Calculated properties

Cd2TaPd9 (P4/mmm) / DFT-r2SCAN / calculated energy gap: 0.0 eV
HfZrTaS6 (Cm), two-dimensional (2D) nanosheet, 2 layers / HSE06+D3(BJ) / calculated energy gap: 0.0 eV
GeSeTe (P3m1), two-dimensional (2D) nanosheet, 1 layer / HSE06+D3(BJ) / calculated energy gap: 0.0 eV
TaV4Mo5 (P4/mmm), (110) surface plane, 8.7 Å film / DFT (LDA) / calculated energy gap: 0.0 eV
ordered Sc2Si0.5Ge1.5O7 (P1) / HLE16 / calculated energy gap: 4.3 eV
ScCuSSe (C2/m), (100) surface plane, 18.6 Å film / r2SCAN+D3(BJ) / calculated energy gap: 0.9 eV
ScS (P6_3/mmc), (10-10) surface plane, 12.3 Å film / DFT-HSE06 / calculated energy gap: 0.0 eV; vs experiment: bulk ScS (Fm-3m): band gap 0 eV (a metal, no gap)
orthorhombic antiperovskite Ba3SiO, (001) surface plane, 14.8 Å film / HISS / calculated energy gap: 0.5 eV; vs experiment: bulk Ba3SiO (orthorhombic inverse perovskite, Pnma): band gap 0.62 eV (ceramic, 300 K, diffuse reflectance)